First-principles data

Q: What does PBEsol give for the (010) face of Sc2GaTe (Cmcm)?
A: The work function is 3.9 eV.

Q: What does LDA give for the (11-20) face of SrLaNi8B2 (P6/mmm) (spin polarization neglected)?
A: The work function is 4.0 eV.

Task: estimate the PBEsol result for the (312) face of W2B (I4/mcm).
Answer: work function 4.7 eV

Task: estimate the r2SCAN result for the (301) face of Nb5W4 (I4/mmm).
Answer: work function 4.6 eV

Q: What does r2SCAN give for the (10-12) face of LaMgNi2Ge2 (P-3m1) (spin polarization neglected)?
A: The work function is 3.9 eV.

Q: What does r2SCAN give for the (211) face of HfNi4As2 (P4_2/mnm) (spin polarization neglected)?
A: The work function is 4.6 eV.

Task: estimate the r2SCAN result for the (110) surface of Ti3Sn (Cmcm).
Answer: work function 4.4 eV

Q: What does r2SCAN give for the (110) face of Pr2HoSi2 (P4/mbm)?
A: The work function is 2.8 eV.

Task: estimate the r2SCAN+rVV10 result for the (01-12) face of Sc3SiTe2 (P-3m1).
Answer: work function 3.6 eV

Task: estimate the RPBE result for the (041) face of SrRhSn4 (Cmcm).
Answer: work function 3.6 eV

Task: estimate the r2SCAN result for the (211) face of FeB-type YNi (Pnma) (spin polarization neglected).
Answer: work function 3.2 eV

Task: estimate the PBEsol result for the (10-11) face of ZrRuSi (P-62m).
Answer: work function 3.7 eV

Task: estimate the r2SCAN result for the (210) surface of CsCl-type LiPd (Pm-3m).
Answer: work function 3.7 eV

Q: What does r2SCAN give for the (111) surface of Ni6GeSi (P4/mmm) (no spin)?
A: The work function is 4.7 eV.

Q: What does r2SCAN give for the (11-20) face of KPt5 (P6/mmm)?
A: The work function is 4.3 eV.

Task: estimate the r2SCAN result for the (120) face of La9In4 (I4/m).
Answer: work function 3.0 eV

Q: What does r2SCAN give for the (110) face of La2CuGe6 (Amm2)?
A: The work function is 3.6 eV.

Q: What does r2SCAN give for the (100) face of Pd2Sn (Pnma)?
A: The work function is 4.5 eV.

Task: estimate the LDA result for the (111) face of α-Ge.
Answer: work function 4.8 eV
In experiments on it, the work function is 4.8 eV (single crystal, (111) face, 300 K, cleaved surface, photoelectric).

Task: estimate the PBEsol result for the (201) face of V6GeSi (Pm-3).
Answer: work function 4.4 eV

Task: estimate the r2SCAN result for the (100) face of Cu24Al5 (I-43m).
Answer: work function 4.7 eV

Q: What does rev-vdW-DF2 give for the (001) face of ZrTe2S (P2_1/m)?
A: The work function is 4.9 eV.

Task: estimate the r2SCAN result for the (110) surface of SrPdGe3 (I4mm).
Answer: work function 3.9 eV

Q: What does r2SCAN give for the (100) surface of Mn5Co6Si (Immm)?
A: The work function is 4.5 eV.

Q: What does r2SCAN+rVV10 give for the (111) face of CeNiB4 (I4/mmm) (spin polarization neglected)?
A: The work function is 3.9 eV.

Task: estimate the PBEsol result for the (001) face of Ba2IrO4 (I4/mmm).
Answer: work function 2.0 eV

Q: What does r2SCAN give for the (010) face of Y2GaSe (Cmcm)?
A: The work function is 3.1 eV.

Q: What does r2SCAN give for the (111) surface of HfRuB2 (Pnma)?
A: The work function is 4.0 eV.

Task: estimate the r2SCAN+rVV10 result for the (001) surface of VW2O8 (C2/m).
Answer: work function 7.3 eV

Task: estimate the r2SCAN+rVV10 result for the (331) face of fcc Pt.
Answer: work function 5.5 eV
In the lab, it shows a work function of 5.12 eV ((331) face).

Q: What does r2SCAN give for the (110) face of Zr4TiSiSb2 (I4/mcm)?
A: The work function is 4.0 eV.

Q: What does r2SCAN give for the (010) surface of Er2Rh3Ga5 (Ibam)?
A: The work function is 3.9 eV.